Computed values

| Compound | Space group | System | measured | Method | Volume [Å^3/atom] |
|---|---|---|---|---|---|
| Ca6AgAuGa4 | I4/mmm, tetragonal | - | - | PET-OMat-S (machine-learned potential) | 24.8 |
| Hf2TiSSe5 | Cm, monoclinic | - | - | r²SCAN+D3(BJ) | 23.7 |
| Ta2O5 | Cmmm, orthorhombic | (010) biaxial strain, ε = +0.8% | unstrained Ta2O5 (Pmmm): volume 12.73 Å³/atom (diffraction) | SevenNet-l3i5 (machine-learned potential) | 14.3 |
| HfTiWPd | P4mm, tetragonal | - | - | SOGGA11 | 17.5 |
| AlTe | R3m, rhombohedral | - | - | DFT (LDA) | 29.5 |
| Ti2Sn | P63/mmc, hexagonal | (0001) biaxial strain, ε = -1.5% | unstrained Ti2Sn (P63/mmc): volume 17.81 Å³/atom (diffraction) | r²SCAN+SOC | 17.7 |
| BaP | Immm, orthorhombic | - | - | AM05 | 34.4 |
| Ir5Al4Ge | P4/mmm | - | - | DFT (PBEsol) | 13.6 |